Calculated properties

Crystal	Symmetry	System	Theory	Remark	Result	experiment
C11b Ti2Pd	-	+0.75% biaxial strain parallel to (001)	DFT-PBEsol	-	electronic DOS in a window of about ±0.2 eV centered on the Fermi energy 0.614 states/eV per atom; ⟨v_F⟩ 4.248 10⁵ m/s; polarization-averaged intraband plasma energy 4.519 eV; in-plane Drude plasma frequency 4.780 eV; Drude plasma frequency for light polarized along c 3.948 eV; direction-averaged ρλ 11.21 10⁻¹⁶ Ω m²	-
LuTl3	Pm-3m	lattice parameters set to LuIn3 values	DFT-PBEsol	doubtful	electronic DOS in a window of about ±0.2 eV centered on the Fermi energy 0.381 states/eV per atom; ⟨v_F⟩ 8.346 10⁵ m/s	-
NbWRhAl	P4mm	-	r2SCAN+SOC	-	electronic DOS in a window of about ±0.2 eV centered on the Fermi energy 0.721 states/eV per atom; ⟨v_F⟩ 2.959 10⁵ m/s	-
NiAs-type PdTe	-	-3.6% axial strain in the [0001] direction	optB88-vdW	-	electronic DOS in a window of about ±0.2 eV centered on the Fermi energy 0.551 states/eV per atom; ⟨v_F⟩ 5.603 10⁵ m/s; ΔE vs. the undeformed cell 8.730 meV per atom; uniaxial tensile stress (negative in compression) -3.478 GPa	-
rutile-type RuO2	-	-1% axial strain in the [001] direction	WC	-	electronic DOS in a window of about ±0.2 eV centered on the Fermi energy 0.584 states/eV per atom; ΔE vs. the undeformed cell 1.389 meV per atom; uniaxial tensile stress (negative in compression) -4.005 GPa	-
BiGaN2	P-4m2	-	DFT (LDA)	-	electronic DOS in a window of about ±0.2 eV centered on the Fermi energy 0.284 states/eV per atom; ⟨v_F⟩ 3.868 10⁵ m/s	-
PtSb	P63/mmc	on the lattice of NiSb	DFT-PBE	-	electronic DOS in a window of about ±0.2 eV centered on the Fermi energy 0.304 states/eV per atom; ⟨v_F⟩ 9.320 10⁵ m/s	-
ordered Ta0.5Nb0.5N	Pmm2	-	DFT-PBE	-	electronic DOS in a window of about ±0.2 eV centered on the Fermi energy 0.059 states/eV per atom	-
Ti2CAl MAX phase	P63/mmc	-	vdW-DF-C09	-	electronic DOS in a window of about ±0.2 eV centered on the Fermi energy 0.331 states/eV per atom	-
C15 TaV2	Fd-3m	+1% biaxial strain parallel to (001)	DFT-PBE	-	electronic DOS in a window of about ±0.2 eV centered on the Fermi energy 1.282 states/eV per atom	-
TiTa3Al2C2	P3m1	-	BLYP	-	electronic DOS in a window of about ±0.2 eV centered on the Fermi energy 0.352 states/eV per atom	-
TaW2	I4/mmm	-	DFT-PBEsol	-	electronic DOS in a window of about ±0.2 eV centered on the Fermi energy 0.385 states/eV per atom; ⟨v_F⟩ 8.180 10⁵ m/s; Voigt–Reuss–Hill shear modulus 129.5 GPa; E_Hill 337.4 GPa; C11 482.2 GPa; C12 189.7 GPa	-
Nb2CSn MAX phase	-	-	DFT-PBEsol	-	electronic DOS in a window of about ±0.2 eV centered on the Fermi energy 0.425 states/eV per atom	-
α-Sn	Fd-3m	-	DFT-PBEsol	-	electronic DOS in a window of about ±0.2 eV centered on the Fermi energy 0.068 states/eV per atom; Voigt–Reuss–Hill shear modulus 22.11 GPa; E_Hill 56.49 GPa; C11 62.87 GPa; C12 31.99 GPa; C44 28.13 GPa	C11 69 GPa (semiconducting form), C12 29.3 GPa (semiconducting form), C44 36.2 GPa (inelastic neutron scattering); Sn (I41/amd): Young's modulus 55 GPa (298 K); Sn (β (tetragonal), I41/amd): shear modulus 20.6 GPa
Be5Co	F-43m	-	DFT (LDA)	-	electronic DOS in a window of about ±0.2 eV centered on the Fermi energy 0.437 states/eV per atom; Voigt–Reuss–Hill shear modulus 146.8 GPa; E_Hill 339.2 GPa; C11 346.9 GPa; C12 72.90 GPa; C44 153.6 GPa	-
AgAl3	I4/mmm	-	DFT-PBEsol	-	electronic DOS in a window of about ±0.2 eV centered on the Fermi energy 0.329 states/eV per atom; ⟨v_F⟩ 13.30 10⁵ m/s; polarization-averaged intraband plasma energy 10.15 eV; in-plane Drude plasma frequency 10.31 eV; Drude plasma frequency for light polarized along c 9.800 eV; direction-averaged ρλ 6.713 10⁻¹⁶ Ω m²	-
LuPd2Sn	Fm-3m	-	rev-vdW-DF2	-	electronic DOS in a window of about ±0.2 eV centered on the Fermi energy 0.454 states/eV per atom; ⟨v_F⟩ 5.744 10⁵ m/s	-
WSiC2	P3m1	-	WC	-	electronic DOS in a window of about ±0.2 eV centered on the Fermi energy 0.265 states/eV per atom; ⟨v_F⟩ 4.617 10⁵ m/s	-
CaCuS2	P4/mmm	-	PW91	doubtful	electronic DOS in a window of about ±0.2 eV centered on the Fermi energy 0.253 states/eV per atom	-
RhAl	P63/mmc	-	DFT-PBE	-	electronic DOS in a window of about ±0.2 eV centered on the Fermi energy 0.663 states/eV per atom; ⟨v_F⟩ 5.097 10⁵ m/s	-
Zr2HfC3	I4/mmm	-	DFT-PBEsol	-	electronic DOS in a window of about ±0.2 eV centered on the Fermi energy 0.143 states/eV per atom; Voigt–Reuss–Hill shear modulus 176.2 GPa; E_Hill 425.4 GPa; C11 470.5 GPa; C12 149.3 GPa; C13 106.2 GPa	-
TaNb2C3	P-3m1	-	DFT-r2SCAN	-	electronic DOS in a window of about ±0.2 eV centered on the Fermi energy 0.309 states/eV per atom; Voigt–Reuss–Hill shear modulus 216.3 GPa; E_Hill 529.6 GPa; C11 596.1 GPa; C12 165.9 GPa; C13 198.7 GPa	-
full-Heusler LiIrGa2	-	at 6 gigapascals	optB88-vdW	-	electronic DOS in a window of about ±0.2 eV centered on the Fermi energy 0.374 states/eV per atom; ⟨v_F⟩ 8.363 10⁵ m/s	-
rock-salt TiN	-	at 5 gigapascals	DFT-PBE	-	electronic DOS in a window of about ±0.2 eV centered on the Fermi energy 0.418 states/eV per atom; ⟨v_F⟩ 7.101 10⁵ m/s	-